First-principles data

Crystal, Space group, Case, Method, Remark, Result, experiment
SrTiCl6, R-3m, -, PBEsol, -, elastic constant C11 2.74 GPa; elastic constant C12 1.02 GPa; elastic constant C13 4.06 GPa; elastic constant C33 62.11 GPa; elastic constant C44 2.94 GPa, -
TiHfSSe3, P3m1, pressure: 1.5 GPa, rVV10, -, volume 22.6 Å³ per atom, -
YHf2N3, P-3m1, -, SevenNet-0 (machine-learned potential), without LO-TO splitting, highest zone-center phonon 425 cm⁻¹, -
Th3Te3H3IBr2, Cm, -, rVV10, doubtful: two programs disagree under rVV10, electron effective mass 2.49 electron masses, -
BaPdNiGa, R3m, -, HSE06, -, volume 22.5 Å³ per atom, -
VGeO4, I-4, "-3% [001] uniaxial strain, lateral dimensions fixed", HSE06, -, lowest optical phonon at the zone centre (negative if imaginary) 133.9 cm⁻¹, -
AlB2-type hafnium diboride, P6/mmm, +1% uniaxial strain parallel to [1-100], SOGGA, without LO-TO splitting, highest zone-center phonon 830 cm⁻¹, -
TaV2N3, R32, -, LDA (VWN), -, density of states within about 0.2 eV of the Fermi level 0.134 states/eV per atom, -
InGa3Te3Se, P3m1, -0.75% biaxial strain parallel to (0001), r2SCAN+D3(BJ), -, volume 30.0 Å³ per atom, -
ilmenite-type zinc metagermanate, -, -1.2% biaxial strain parallel to (0001), LDA, -, computed smallest direct gap 2.696 eV, -
Cd2Hg3STe4, R3m, -, PET-MAD-S 1.6+D3(BJ) (machine-learned potential), -, shear modulus (Hill average) 10.05 GPa; Young's modulus (Hill average) 28.00 GPa; elastic constant C11 62.02 GPa; elastic constant C12 34.89 GPa; elastic constant C13 31.61 GPa; elastic constant C33 71.98 GPa, -
BaSeO4, I41/amd, -, PET-OMAD-S (machine-learned potential), -, volume 17.6 Å³ per atom, "BaSeO4 (Pnma): volume 15.63 Å³/atom (293 K, diffraction)"